YGaO₃ in R3̄, No. 148, 43% unlike-species pairs, R3̄ ordering by DFT (PBEsol) -> volume 12.1 Å³ per atom
GeSn₂ in I4̄m2, No. 119 by DFT-LDA (remark: doubtful) -> density of states within about 0.2 eV of the Fermi level 0.039 states/eV per atom
Ga₂AlN₃ in P3m1, No. 156, uniaxial strain ∥ [0001]: +0.8% by revPBE -> computed band gap 1.90 eV; vs observed: Ga2AlN3 (alloy, P63mc): band gap 4.09 eV (film, photoluminescence peak)
tungsten triselenide in P4/ncc, No. 130, (001) biaxial strain, ε = -1.5% by r2SCAN+D3(BJ) -> electron effective mass 0.32 electron masses
SrCaO2 in P-6m2 by DFT (PBE) -> computed smallest direct gap 3.180 eV
ordered Y₃Sc₀.₅In₀.₅N₄ in R3̄m, No. 166 by r2SCAN meta-GGA -> computed band gap 0.81 eV
Ti₂PtZn in P4/mmm, No. 123 by MACE-MPA-0 (machine-learned potential) (remark: without LO-TO splitting) -> highest zone-center phonon 223 cm⁻¹
NbIr3 in Pm-3m, at 7.5 GPa by r2SCAN meta-GGA -> volume 14.7 Å³ per atom; vs observed: NbIr3 (Pm-3m) at ambient pressure: volume 14.72 Å³/atom (diffraction)
PdNiGeSi in Pmc2₁, No. 26, uniaxial strain ∥ [100]: -1.2% by DFT-LDA -> lattice constant a 3.375 Å, lattice constant b 5.938 Å, lattice constant c 5.399 Å, density 8.159 g/cm³, mean distance to the nearest neighbour 2.334 Å, shortest distance from Si to its first shell of neighbours 2.316 Å
molybdenum monoarsenide in I4₁md, No. 109 by DFT (PBEsol) -> density of states within about 0.2 eV of the Fermi level 0.703 states/eV per atom, mean Fermi velocity 3.485 10⁵ m/s
NaCu₃OS in R3m, No. 160 by MACE-MPA-0 (machine-learned potential) -> bulk modulus 45 GPa
antiperovskite Ca₃SnO, +4.5% shear deformation between [001] and [110] by DFT (PBEsol) -> lowest optical phonon at the zone centre (negative if imaginary) 102.2 cm⁻¹
Cs2SnI6 in Fm-3m, -2% biaxial strain in the (001) plane by HSE06+D3(BJ) -> computed smallest direct gap 0.543 eV
molybdenum phosphide in P6̄m2, No. 187 by DFT (PBEsol) -> volume 14.1 Å³ per atom; vs observed: volume 14.35 Å³/atom (diffraction)
La₂IrIn₈ in P4/mmm, No. 123 by AM05 (remark: doubtful: it includes the strain energy of another functional's geometry) -> formation energy -0.46 eV per atom
ordered In₀.₅Al₀.₅P₀.₅Sb₀.₃₇₅As₀.₁₂₅ in R3m, No. 160 by PET-MAD-S 1.6 (machine-learned potential) (remark: without LO-TO splitting) -> highest zone-center phonon 414 cm⁻¹